DFT results

DFT-r2SCAN gives the cadmium beryllium telluride Cd2Be3Te5 in I-4m2 a density of 5.412 g/cm³, a mean nearest-neighbour (NN) spacing of 2.552 Å, a cell parameter a of 4.202 Å, a c-axis lattice parameter of 30.93 Å and an average distance from the Be site to its 4 nearest neighbors of 2.494 Å. DFT-r2SCAN predicts that Sc3RhGaAl2SnGe in Ima2 has a density of states within about 0.4 eV of the Fermi energy of 0.334 states/eV per atom. DFT-r2SCAN gives intermetallic Ta2VFe3 in R-3m (remark: doubtful) a lowest zone-centre optic mode frequency (negative when imaginary) of 143.4 1/cm. DFT-PBEsol predicts that WCo2Pt in I4/mmm (at 5 GPa) has a cell parameter a of 4.221 Å, a c-axis lattice parameter of 5.567 Å, a density of 16.64 g/cm³ and a mean nearest-neighbour (NN) spacing of 2.528 Å. DFT-r2SCAN gives FeNiCo16 in C2/m a ΔHf of -0.02 eV per atom. DFT-PBEsol gives intermetallic NbWMo2Rh2 in Imm2 a ΔHf of 0.04 eV per atom. DFT-PBEsol predicts that intermetallic Fe3Co3Ni2 in Fmmm has a density of states within about 0.2 eV of the Fermi energy of 0.966 states/eV per atom, a spin polarisation in the vicinity of the Fermi level of -43.43 % and a largest local spin magnetic moment μ_spin of 2.596 μ_B. HLE17 predicts that GeSnC in I-4m2 has a density of states within about 0.2 eV of the Fermi energy of 0.286 states/eV per atom. DFT-HSE06 gives Cd3Be2Se5 in Imm2 a density of 5.291 g/cm³, a mean nearest-neighbour (NN) spacing of 2.370 Å, a cell parameter a of 3.984 Å, a unit cell dimension b of 20.08 Å, a c-axis lattice parameter of 5.885 Å and an average distance from the Be site to its 4 nearest neighbors of 2.278 Å. DFT-HSE06 predicts that Ag3PS4 in I-42m (biaxially strained by -3% in the (001) plane) has a cell parameter a of 5.520 Å, a c-axis lattice parameter of 11.32 Å, a density of 4.649 g/cm³, a mean nearest-neighbour (NN) spacing of 2.237 Å, a minimum first-shell distance around P of 2.046 Å and a distance from phosphorus to the furthest atom in its first coordination sphere of 2.046 Å. DFT-PBEsol predicts that the magnesium zirconium titanium oxide Mg2ZrTiO6 in R3 (biaxially strained by +2.4% in the (11-20) plane) (remark: doubtful) has an electron effective mass m* of 3.48 m_e. r²SCAN+D3(BJ) gives C6H8B2O4 in P-1 (biaxially strained by +1.2% in the (010) plane) a volume of 8.8 Å³ per atom. In the lab, unstrained C6H8B2O4 (P-1) shows a volume of 9.30 Å³/atom (293 K, diffraction). DFT-HSE06 predicts that SrAg2GeS3Se in P21 has a configurational energy (P1 ordering taken as zero) of -0.944 meV/atom. DFT-PBEsol gives Pt4AsN7 in R3 a volume of 10.4 Å³ per atom. DFT-PBEsol predicts that Heusler MnCo2Si in Fm-3m (biaxially strained by -0.8% in the (001) plane) has a volume of 10.7 Å³ per atom. Measurements on unstrained MnCo2Si (Fm-3m) find a volume of 11.09 Å³/atom (diffraction). DFT-PBEsol gives the barium calcium iron nitride BaCaFeN2 in C2/m a cell parameter a of 12.15 Å, a unit cell dimension b of 4.935 Å, a c-axis lattice parameter of 8.140 Å, a density of 4.649 g/cm³, a mean nearest-neighbour (NN) spacing of 2.090 Å and a lattice parameter β (conventional cell) of 130.1 °. DFT (LDA) gives the vanadium platinum nitride V3PtN in Pm-3m a ΔHf of -0.98 eV per atom. DFT-PBEsol predicts that trirutile Ta2VO6 (biaxially strained by +3% in the (001) plane) (remark: not the ground state; doubtful: two programs disagree under PBEsol) has an optical extinction coefficient at a wavelength of 589 nm of 0.610 and an optical extinction coefficient at a wavelength of 193 nm of 1.460. DFT-PBEsol predicts that intermetallic Fe7Pd2 in P-3m1 has a volume of 12.2 Å³ per atom. HSE06+D3 predicts that CH7N7O4 in Pc (remark: doubtful) has a harmonic average of the effective mass of holes over crystal directions of 4.704 m_e. DFT (LDA) predicts that HgCu5 in Amm2 (remark: doubtful: it relaxed to a cell whose proportions differ from the given one's by over 8%) has a density of states within about 0.2 eV of the Fermi energy of 0.269 states/eV per atom and a ΔE (vs. P-62m phase) of 37.95 meV/atom. DFT-r2SCAN predicts that Sn3Pb3C4Ge2 in Pmm2 (-1% uniaxial strain along [100]) has a volume of 21.1 Å³ per atom. DFT-r2SCAN gives ZnS in P63mc an electron effective mass m* of 0.20 m_e. Experimentally, ZnS (phase not stated) has an electron mass of 0.28 m_e (300 K). DFT-PBEsol predicts that Ni2SnSb in P-6m2 has a density of states within about 0.2 eV of the Fermi energy of 0.492 states/eV per atom, a Fermi velocity averaged over the Fermi surface of 6.579 10⁵ m/s, a G_VRH of 58.42 GPa, a polycrystalline Young's modulus (Hill) of 152.7 GPa, an elastic stiffness coefficient c11 of 191.7 GPa and an elastic stiffness coefficient c12 of 107.8 GPa. EV93 predicts that C6H22Br4N2Sn in P-1 (at 4 GPa) has an electron effective mass m* of 1.41 m_e. BEEF-vdW predicts that Cs2MoOBr5 in I4mm has an electron effective mass m* of 1.75 m_e. GW (G₀W₀@r²SCAN) gives COS in R3m (at 2 GPa) a computed smallest valence-to-conduction band gap at the same k-point of 8.301 eV. MACE-MPA-0 (machine-learned potential) predicts that Cd3MgS2Se2 in R-3m has a G_VRH of 30.50 GPa, a polycrystalline Young's modulus (Hill) of 79.12 GPa, an elastic stiffness coefficient c11 of 106.1 GPa, an elastic stiffness coefficient c12 of 43.55 GPa, an elastic stiffness coefficient c13 of 44.99 GPa and an elastic stiffness coefficient c33 of 105.1 GPa. DFT-PBEsol gives intermetallic MgPd5Hg2 in I4/mmm a bulk modulus B of 149 GPa. MEAM (force field) gives intermetallic MnCo3Ni12 in P4/mmm (remark: without LO-TO splitting) an ω_max(Γ) of 318 1/cm. DFT-PBEsol gives Sr2TaNbN2O4 in P4cc (at 5 GPa) a computed smallest valence-to-conduction band gap at the same k-point of 1.045 eV. DFT-PBEsol predicts that the copper bismuth manganese selenide Cu2BiMnSe4 in I-42m has a density of states within about 0.2 eV of the Fermi energy of 0.359 states/eV per atom, a spin polarisation in the vicinity of the Fermi level of 92.26 % and a largest local spin magnetic moment μ_spin of 3.663 μ_B.